Simulation summary

Formula, Space group, System, Method, Remark, Result, observed
ThCl₂F₂, C2/m, -, "PET-MAD, harmonic, on a structure that the potential relaxed and DFT didn't", -, "frequency of the softest zone-centre optic mode with a machine-learning interatomic potential (negative when imaginary) 8 cm^-1; maximum phonon frequency at Γ from a machine-learned interatomic potential (no NAC) 486 cm^-1; phonon ω_min over cell-doubling q (ML potential, < 0 if imaginary) 3 cm^-1; imaginary soft-mode frequency from an ML potential (most negative value, 0 if none) 0 cm^-1; phonon ω_max (MLIP) 487 cm^-1; average phonon frequency from a machine-learning interatomic potential 205 cm^-1", -
HfCrF₆, P-1, -, r²SCAN+U, -, atomic volume 15.7 Å^3/atom, -
Ni₂YSi₂, I4/mmm, -, GGA-PBE, -, net magnetic moment μ 0.00 Bohr magnetons per atom, -
LiNbO3-type lithium osmate, -, -, "r²SCAN linear response, mean field", -, mean-field T_N from linear-response exchange constants 883 K, -
AlMoNbTi, F-43m, -, GGA-PBE, -, atomic volume 16.5 Å^3/atom, -
CdAsO₂F, P1, -, HSE06+D3, -, atomic volume 14.7 Å^3/atom, -
Fe₃Pb₈F₂₄, P-1, -, r²SCAN+U, -, calculated density 7.42 g/cm³; decomposition energy ΔE_d (compound minus competing phases) -15 meV per atom, -
TaMg₂N₃, C2/m, -, DD-r²SCANH with spin-orbit coupling, -, minimum direct energy gap less the fundamental gap with the dielectric-dependent hybrid DD-r²SCANH 0.43 eV, -
Cs2KNiF6, I4/mmm, -, r²SCAN+U, -, atomic volume 17.8 Å^3/atom, -
lithium fluoroborate, P-42m, -, HSE, -, theoretical energy band gap 10.81 eV, -
BaNi2PtO6, P312, -, PBE+U, -, calculated density 6.09 g/cm³; electronic DOS g(E_F) 0.32 per eV per atom, -
LuCuAl, P-62m, -, r²SCAN, -, K_0 97 GPa, -
Hg₇F₁₃, I4/mmm, -, r²SCAN, -, formation energy from the elements -1.52 eV/atom, -
Ga₂NiCo, Fm-3m, NSP calculation, r²SCAN, -, calculated density 9.09 g/cm³; cohesive energy per atom 3.99 eV/atom; electronic DOS g(E_F) 0.88 per eV per atom, -
Sn₂NaP₂, R-3m, -, r²SCAN, -, theoretical energy band gap 0.00 eV, -
K3V5O14, P31m, -, r²SCAN+U, -, calculated density 3.02 g/cm³; decomposition energy ΔE_d (compound minus competing phases) -12 meV per atom, -
Ba2SbCl, Pnma, -, r²SCAN, -, net magnetic moment μ 0.00 Bohr magnetons per atom, -
NiNaAsO₄, R-3, -, r²SCAN+U, -, calculated density 3.91 g/cm³; decomposition energy ΔE_d (compound minus competing phases) -9 meV per atom, -
Ca₃Cs₂Ge₈, C2/m, -, r²SCAN, -, atomic volume 29.8 Å^3/atom, -
BeB₂C₂, Pnma, -, r²SCAN, -, calculated density 2.36 g/cm³; decomposition energy ΔE_d (compound minus competing phases) 60 meV per atom; cohesive energy per atom 6.37 eV/atom; electronic DOS g(E_F) 0.01 per eV per atom, -
CdMoO3(SeO3), P21, -, an optimally tuned hybrid (PBE-based), -, short-range HFX fraction α_SR (tuned) 21.0 %; spread Ω of the Wannier function used in the optimal tuning 1.13 Å², -
Al₂Ti, Fd-3m, -, r²SCAN, -, calculated density 3.56 g/cm³; decomposition energy ΔE_d (compound minus competing phases) 88 meV per atom; cohesive energy per atom 4.34 eV/atom; electronic DOS g(E_F) 0.20 per eV per atom, Al2Ti (I41/amd): density 3.512 g/cm³ (X-ray density)
ThLiON, P3m1, -, r²SCAN, -, net magnetic moment μ 0.00 Bohr magnetons per atom, -
Al₃VHf₂, P6₃/mmc, -, r²SCAN, -, formation energy from the elements -0.46 eV/atom, -
CdNi₄Pr, F-43m, -, r²SCAN, 4f moments left out, net magnetic moment μ 0.14 Bohr magnetons per atom, -
MnBe₃O₄, P2₁, -, r²SCAN+U, -, theoretical energy band gap 3.58 eV, -
HgAu2Ti4N3, R-3m, -, r²SCAN, -, calculated density 10.53 g/cm³; cohesive energy per atom 5.32 eV/atom; electronic DOS g(E_F) 0.399 per eV per atom, -
zinc aluminum sulfide, R3m, -, HSEsol, -, atomic volume 19.1 Å^3/atom, ZnAl2S4 (Fd-3m): volume 17.88 Å³/atom (diffraction)
FeRb₃F₆, Fm-3m, -, r²SCAN+U, -, formation energy from the elements -2.90 eV/atom, -
iron tetrapolyvanadate, P-1, -, GGA-PBEsol, -, atomic volume 18.8 Å^3/atom, Fe2V4O13 (P21/c): volume 14.66 Å³/atom (diffraction)
ordered Sr₀.₅Ca₀.₅Br₂, R-3m, -, HSE, -, theoretical energy band gap 5.62 eV, -
BaH₂B₂O₃, P31m, -, GGA-PBE, -, atomic volume 10.2 Å^3/atom, -